DFT results

## fluorite-type CoSi2 (space group Fm-3m)
revPBE results
heat of formation: -0.43 eV atom⁻¹
lab value: formation enthalpy -99 kJ/mol (298 K)

## strontium thiogallate (SrGa2S4) (space group Fddd, orthorhombic)
SCAN results
heat of formation: -1.34 eV atom⁻¹

## manganese germanium diphosphide chalcopyrite, at the r2SCAN geometry
r2SCANh results
calculated bandgap energy: 1.77 eV

## Zr2Ag (space group I4/mmm)
MACE-MPA-0 (a learned potential that was trained on PBE), at its own relaxed structure and not DFT's results
heat of formation: -0.11 eV atom⁻¹

## Bi6Cu3S10I (space group Pnma)
LDA results
heat of formation: -0.36 eV atom⁻¹

## CsCl-type cesium bromide (space group Pm-3m, cubic)
HSE06 results
heat of formation: -1.90 eV atom⁻¹
lab value: formation enthalpy -394.4 kJ/mol, or -2.044 eV/atom (CsCl type, 298 K)

## B33 ZrNi (space group Cmcm)
r2SCAN results
lattice parameter b: 10.024 Å
cell length c: 4.042 Å
lab value: a = 3.262, b = 9.972, c = 4.103 Å (orthorhombic Cmcm, 300 K, powder XRD, on the paper's own axes)

## B6LaNi12 (space group Cmc21, orthorhombic)
r2SCAN+D3 results
net magnetic moment μ: 0.00 μB per atom

## Ba2BiInS5 (space group Cmc21)
B3LYP results
calculated bandgap energy: 2.65 eV
lab value: band gap 1.55 eV (UV-vis-NIR optical absorption)

## chalcopyrite copper aluminum sulfide (space group I-42d, tetragonal)
SCAN results
bulk modulus B_0: 90 GPa
lab value: bulk modulus 94 GPa (chalcopyrite)

## Laves phase Bi2Rb
vdW-DF3-opt2 results
longitudinal sound speed c_l: 2.46 km/s
transverse sound velocity: 1.17 km/s
T_D: 118 K
lab value: Debye temperature 127 K (single crystal, calorimetric, low-temperature specific heat)

## PbO-type iron(II) telluride
BLYP results
remark: it relaxed far from the starting structure; in its own antiferromagnetic order
net magnetic moment μ: 0.00 μB per atom

## cubic cesium sodium iron chloride
BLYP results
cell volume per atom: 30.9 Å3/atom
lab value: volume 27.64 Å³/atom (300 K, diffraction)

## AlC3Ta4 MAX phase
optB88-vdW results
C33: 370 GPa
C44: 170 GPa
C66: 145 GPa

## orthorhombic sodium fluoroborate
rVV10 results
lattice parameter a: 6.784 Å
lattice parameter b: 6.140 Å
cell length c: 6.792 Å
lab value: a = 6.837, b = 6.262, c = 6.792 Å (diffraction, on the paper's own axes)

## HoNiSb (space group F-43m)
PBE results
cell volume per atom: 21.2 Å3/atom
lab value: volume 20.46 Å³/atom (diffraction)